{"formula": "Cu₆InAuS₄", "sg": "R3̄", "case": "-1.5% biaxial strain in the (10-10) plane, other dimensions held", "xc": "PET-OMAD-S (machine-learned potential)", "energy relative to the unstrained cell [meV/atom]": 2.946, "mean in-plane stress, positive in tension [GPa]": -2.108}
{"formula": "beta-GaAlO3", "sg": "C2/m", "case": "+1.5% uniaxial strain along [010]", "xc": "DFT-PBE", "lattice constant a [Å]": 12.18, "lattice constant b [Å]": 3.072, "lattice constant c [Å]": 5.767, "density [g/cm³]": 4.581, "mean distance to the nearest neighbour [Å]": 1.824, "shortest distance from Ga to its first shell of neighbours [Å]": 1.965}
{"formula": "stannous chloride (SnCl₂)", "sg": "C2/m", "case": "on the lattice of VCl2", "expt.": "unstrained SnCl2 (Pnma): band gap 3.9 eV (300 K, diffuse reflectance)", "xc": "r²SCAN0", "calculated band gap [eV]": 1.8}
{"formula": "cubic SrTiO3", "sg": "Pm-3m", "expt.": "smallest direct gap 3.75 eV (cubic perovskite, Γ-Γ)", "xc": "r²SCAN0", "calculated smallest direct gap [eV]": 4.875}